Task: estimate the HSE result for RhSbSe [Pmn2₁, no. 31].
Answer: calculated band gap E_g 0.1 eV

Task: estimate the r²SCAN result for FeNa₂NS [I2₁2₁2₁, no. 24].
Answer: magnetic moment per atom 0.0 μB per atom

Q: What does GGA-PBE give for Ag₃Cs₄F₁₂ [Im-3, no. 204]?
A: The calculated band gap E_g is 0.0 eV.

Task: estimate the HSEsol result for Ga₂SrGeSe₆ [P1, no. 1].
Answer: calculated band gap E_g 2.8 eV

Task: estimate the HSE result for BaCsAsP₆ [P1, no. 1].
Answer: calculated band gap E_g 2.4 eV

Q: What does r2SCAN+rVV10 give for Sc₂BeCS₂ [R3m, no. 160]?
A: The volume per atom is 15 A^3/atom.

Task: estimate the PBE+U result for Mn₃Ca₂Sr₂O₉ [Imm2, no. 44].
Answer: crystallographic density D_x 4.57 g cm⁻³

Q: What does r2SCAN+rVV10 give for antifluorite dipotassium monoxide?
A: The calculated smallest direct band-gap energy E_g,dir is 2.77 eV.

Q: What does r²SCAN give for NiCsO₂ [Cmce, no. 64]?
A: The formation energy per atom is -1.3 eV atom⁻¹.

Q: What does HSE give for Heusler AlTaRu₂?
A: The calculated band gap E_g is 0.4 eV.

Task: estimate the r2SCAN+rVV10 result for ReCl4 [P21212].
Answer: crystallographic density D_x 4.79 g cm⁻³, E_hull (compound itself excluded from the hull) 62 meV per atom and cohesive energy (E_coh) 3.48 eV atom⁻¹

Q: What does GGA-PBE give for Ir₂Hf [Fd-3m, no. 227]?
A: The formation energy per atom is -0.7 eV atom⁻¹.

Task: estimate the r²SCAN result for SrZnOS [P63mc].
Answer: magnetic moment per atom 0.0 μB per atom

Task: estimate the GGA-PBE result for LaCuSb2 [P4/nmm].
Answer: volume per atom 25 A^3/atom

Task: estimate the GGA-PBE result for CuLaTeSe [P2₁/c, no. 14].
Answer: calculated band gap E_g 0.5 eV

In experiments on Mn2YGe2 (I4/mmm), the density is 6.63 g/cm³ (ThCr2Si2 type, powder, 293 K, from lattice constants, neutron diffraction).
Task: estimate the r²SCAN result for Mn₂YGe₂ [I4/mmm, no. 139].
Answer: crystallographic density D_x 6.32 g cm⁻³, cohesive energy (E_coh) 4.25 eV atom⁻¹ and DOS at E_F 0.55 per eV per atom

Task: estimate the r2SCAN+rVV10 result for Cs3W2I9 [R3m] (anion: I).
Answer: ΔE_hydrolysis (to HI) 0.43 eV per H₂O

Task: estimate the r2SCAN+rVV10 result for LaSBr [P21/c].
Answer: calculated band gap E_g 3.0 eV

Q: What does r2SCAN+U fit to orders, Monte Carlo give for TiMnNiO₄ [Imma, no. 74] (transition: Curie)?
A: The T_C from J_ij fitted to energies of spin configurations is 72 K.

Task: estimate the r²SCAN result for PdRh [P-3m1, no. 164].
Answer: crystallographic density D_x 11.87 g cm⁻³, E_hull (compound itself excluded from the hull) 67 meV per atom and cohesive energy (E_coh) 4.70 eV atom⁻¹

In experiments on CsH5O3 (Pca21), the volume is 11.31 Å³/atom (diffraction).
Q: What does r2SCAN+rVV10 give for CsOH·2H2O [P4mm]?
A: The volume per atom is 11 A^3/atom.

Q: What does r2SCAN+U give for indium trifluoride (InF₃) [R-3c, no. 167]?
A: The magnetic moment per atom is 0.0 μB per atom.

Task: estimate the PBEsol against the same structure result for CoTaGe [Pnma, no. 62] (compare: structure).
Answer: PBEsol energy relative to the lower-energy structure in its trial report 53 meV per atom

Task: estimate the r²SCAN result for Cu₂NpSi₂ [I4/mmm, no. 139].
Answer: formation energy per atom -0.5 eV atom⁻¹